Calculated properties

At the PBE+D2 level, a freestanding sheet of ordered InSe0.5S0.5 shows a calculated band gap Eg of 1.8 eV.
At the LAK level, TaNbCN [Pmm2, No. 25] (superlattice period 1 + 1) shows a calculated band gap Eg of 0.0 eV.
At the HSE06@PBE level, HfGeSi2O8 [Pmm2, No. 25] (superlattice period 2 + 2) shows a calculated band gap Eg of 4.7 eV.
At the HSE06 level, ordered Ba0.5Sr0.5Te0.25Se0.75 [P4mm, No. 99] (superlattice period 2 + 2) shows a calculated band gap Eg of 2.7 eV.
At the GW (G0W0@PBE) level, TiNiGe half-Heusler shows a calculated band gap Eg of 1.0 eV.
According to GW (G0W0@PBEsol), Ca2TeSe [P4/mmm] (1 + 1 superlattice) has a calculated band gap Eg of 3.0 eV.
According to HSE06@PBE, ordered Hg0.5Mg0.25Zn0.25S [P3m1, No. 156] (superlattice period 1 + 1) has a calculated band gap Eg of 1.6 eV.
At the rev-vdW-DF2 level, a sheet of WSe2 (two layers, turned 180°, Se over Se) shows a calculated band gap Eg of 1.5 eV.
According to r²SCAN, YTaO4 [I-4m2] has a calculated band gap Eg of 3.0 eV. In the lab, YTaO4 (P2/c) shows an optical gap of 5.1 eV (at an unstated temperature, from absorption and luminescence, on a powder).
At the PW91 level, MoNi3 intermetallic [Pmmn, No. 59] shows a calculated band gap Eg of 0.0 eV.
At the r²SCAN+D3(BJ) level, a freestanding sheet of GaS (gallium sulfide) (180°-twisted bilayer with S in the hollow position) shows a calculated band gap Eg of 2.4 eV.
According to PBEsol, InAl2N2Sb [Imm2] has a calculated band gap Eg of 0.0 eV.
At the r²SCAN+rVV10 level, a freestanding sheet of WSSe shows a calculated band gap Eg of 1.9 eV.
At the PBEsol level, NiIr [Pmmn] (2 + 2 superlattice) shows a calculated band gap Eg of 0.0 eV.
At the HSE06@PBE level, chalcopyrite MgGeAs2 shows a calculated band gap Eg of 1.4 eV.
At the r²SCAN level, BaNi2As2 (barium nickel arsenide) [C2/m, No. 12] shows a calculated band gap Eg of 0.0 eV. Measurements on it find a band gap of 0 eV (a metal, no gap).
At the r²SCAN level, MgVAs2 (magnesium vanadium arsenide) [P6_3/mmc, No. 194] shows a calculated band gap Eg of 0.0 eV.
According to PBE+D3(BJ), a freestanding sheet of Bi2Te2Se (bilayer, parallel stacking, Te over Se) has a calculated band gap Eg of 0.5 eV.
At the LDA level, TiNbRu2 intermetallic [P4/mmm, No. 123] shows a calculated band gap Eg of 0.0 eV.
At the PBE level, a freestanding sheet of NiBr2 (nickel bromide) (180°-twisted bilayer, Br-on-Br stacking) shows a calculated band gap Eg of 0.7 eV.
According to PBEsol, a sheet of InGaS2 has a calculated band gap Eg of 1.9 eV.
At the PBE level, In2GaAlAs4 [P-4m2] shows a calculated band gap Eg of 0.3 eV.
According to HSEsol, a freestanding sheet of ZrSSe has a calculated band gap Eg of 1.3 eV.
According to r²SCAN, AgCuNiSn [Pm] has a calculated band gap Eg of 0.0 eV.
According to PBE0@PBE, BaSrHfSnO6 [R-3m] (2 + 2 superlattice) has a calculated band gap Eg of 5.5 eV.
According to PBE+D3(BJ), a sheet of YInCl2 (two layers, turned 180°, Cl over In) has a calculated band gap Eg of 0.0 eV.
According to PBE, HfVAl2Sb2 (hafnium vanadium aluminum antimonide) [F222, No. 22] has a calculated band gap Eg of 0.0 eV.
At the PBE+D3(BJ) level, a freestanding sheet of SnS2 (tin sulfide) (parallel bilayer, S-on-S stacking) shows a calculated band gap Eg of 1.5 eV.
According to HSE06, a freestanding sheet of GeC (parallel bilayer, C-on-C stacking) has a calculated band gap Eg of 2.1 eV.
At the LDA level, ordered CsSn0.5Ge0.5Br3 [P4/mmm, No. 123] (superlattice period 2 + 2) (remark: doubtful: differences from other cells or methods may come from unequal k-meshes, smearings or other settings) shows a calculated band gap Eg of 0.2 eV. Experiment gives CsSn0.5Ge0.5Br3 (alloy, Pm-3m) a band gap of 1.9 eV (diffuse reflectance).
According to HSEsol, a freestanding sheet of MoS2 (molybdenum sulfide) (parallel bilayer, S-on-S stacking) has a calculated band gap Eg of 2.2 eV.
According to HSE06, a freestanding sheet of InTe (indium telluride) (parallel bilayer, Te-on-Te stacking) has a calculated band gap Eg of 1.9 eV.